With HSE06, we obtain for gamma-CuI [F-43m] (at 8 GPa) a calculated direct band gap of 3.019 eV. Experimentally, CuI (sphalerite, F-43m) at ambient pressure has a band gap of 2.95 eV (298 K, direct).

With HSE06@PBE, we obtain for Ta2MgO6 [P42/mnm] a calculated direct band gap of 4.814 eV. When it is measured, the band gap is 4.28 eV (absorption edge in optical transmission).

Calculations on ScSi2TaO8 [I-4m2] with r²SCAN yield a calculated direct band gap of 4.262 eV.

With PBE, we obtain for TaPb2LuO6 [R3] a calculated direct band gap of 1.792 eV.

With B3LYP, we obtain for BiSbSTe2 [Pm] (+1.5% biaxial strain in the (001) plane) a calculated direct band gap of 1.073 eV.

Calculations on In2GaAlO6 [R3] (-1.5% uniaxial strain along [11-20]) with r²SCAN yield a calculated direct band gap of 2.882 eV.

Calculations on SnRbCsBr2Cl4 [I-4m2] with PBEsol yield a calculated direct band gap of 1.917 eV.

Calculations on a nanosheet of In4TeSeS2 (-2% uniaxial strain in its plane, at right angles to a shortest lattice vector) with PBE yield a calculated direct band gap of 1.453 eV.

With MS2, we obtain for GeSiO4 [P63mc] a calculated direct band gap of 4.696 eV.

With HSE06@PBE, we obtain for zinc blende AlP (+2% biaxial strain in the (001) plane, other dimensions held) a calculated direct band gap of 3.725 eV. In experiments on unstrained AlP (F-43m), the smallest direct gap is 3.6 eV (298 K).

Calculations on cubic perovskite HfPbO3 with RPBE yield a calculated direct band gap of 2.527 eV. Experimentally, HfPbO3 (perovskite, Pbam) has a band gap of 3.4 eV (optical measurement).

Calculations on Cd2GeSiO6 [R3] with HSE06@PBE yield a calculated direct band gap of 3.815 eV.

With HSE06, we obtain for NaCl-type YbSe (+3% biaxial strain in the (001) plane, other dimensions held) (remark: 4f levels left out) a calculated direct band gap of 3.693 eV.

With HSEsol, we obtain for Ti2N2O [Cmc21] (-3% uniaxial strain along [100]) a calculated direct band gap of 3.228 eV.

Calculations on ordered Hf0.5Ti0.5O2 [P21/c] (-1% uniaxial strain along [100]) with r²SCANh yield a calculated direct band gap of 3.473 eV.

Calculations on ordered RuGe0.5Si0.5 [P21] (-2.25% uniaxial strain along [010]) with WC (remark: doubtful: the gap is so narrow that the bands may be crossed or inverted) yield a calculated direct band gap of 0.224 eV. In the lab, unstrained RuGe0.5Si0.5 (alloy, P213) shows a band gap of 0.2 eV (electrical transport).